DFT results

Q: What does DFT-LDA give for Ni2AlSe2 (I4/mmm) (remark: doubtful: it relaxed to a cell whose proportions differ from the given one's by over 8%)?
A: The ΔE_f is -0.05 eV per atom.

Q: What does DFT (r2SCAN) give for Si2GeO6 (C222) (under biaxial strain of -1% in the (001) plane)?
A: The atomic volume is 14.4 Å^3/atom.

In the lab, GaP (F-43m) shows a band gap of 2.3 eV (zincblende, 300 K).
Task: estimate the SCAN result for gallium phosphide (GaP).
Answer: calculated VBM–CBM gap 1.83 eV

Q: What does rev-vdW-DF2 give for nickel oxide (NiO) (P4/nmm)?
A: The near-Fermi-level density of states (DOS, window half-width ≈ 0.4 eV) is 0.864 states/eV per atom.

Q: What does DFT (PBE) give for Li3AsTe4 (I-42m)?
A: The electron band mass is 0.59 m0.

Task: estimate the DFT (PBE) result for monoclinic Cr3Se4 (C2/m) (-0.8% uniaxial deformation along [010]).
Answer: net magnetic moment μ 1.42 μB per atom

Task: estimate the MACE-MPA-0 (machine-learned potential) result for Zr7Co6 (R-3m).
Answer: minimum optical phonon frequency ω_min at the Γ point (imaginary modes negative) 42.02 cm⁻¹

Q: What does DFT (PBEsol) give for Li3Al2 (R-3m) ((0001) in-plane biaxial strain of +3%, no out-of-plane cell relaxation) (remark: doubtful)?
A: The smallest first-neighbour distance of lithium is 2.746 Å.

Task: estimate the SevenNet-0 (machine-learned potential) result for Ta2NbC3 (Amm2) (remark: without LO-TO splitting).
Answer: ω_max(Γ) 585 cm⁻¹

Q: What does PBE+D3(BJ) give for Mo4S4SeTe3 (Cm) (under biaxial strain of -0.8% in the (100) plane)?
A: The calculated VBM–CBM gap is 0.31 eV.

Q: What does hybrid DFT (HSE06) give for NaBa3Ru2O9 (P6_3/mmc) (remark: not the ground state)?
A: The calculated VBM–CBM gap is 0.00 eV.

Task: estimate the optB88-vdW result for Al2AsSb (P3m1) (remark: without LO-TO splitting).
Answer: ω_max(Γ) 347 cm⁻¹

When InS (Pnnm) is measured, the highest zone-centre phonon is 317.6 cm⁻¹ (single crystal, 300 K, Raman scattering).
Q: What does PBE+D3(BJ) give for indium monosulfide (InS) (P-6m2) (remark: without LO-TO splitting)?
A: The ω_max(Γ) is 289 cm⁻¹.

Q: What does DFT (r2SCAN) give for PtPdNi2Ge4 (Pm) (-2% uniaxial deformation along [001])?
A: The near-Fermi-level density of states (DOS, window half-width ≈ 0.2 eV) is 0.271 states/eV per atom.

Q: What does DFT-LDA give for Ge6SeTe5 (Cm) (+2% biaxial strain in the (001) plane) (remark: doubtful: the gap is so narrow that the bands may be inverted)?
A: The orientationally averaged effective hole mass (harmonic average) is 0.177 m0.

Q: What does DFT (PBEsol) give for Mn2FeNi (P4/mmm) (-2.25% biaxial strain in the (100) plane, other dimensions held) (remark: doubtful)?
A: The E(ε) − E(0) is 14.99 meV per atom.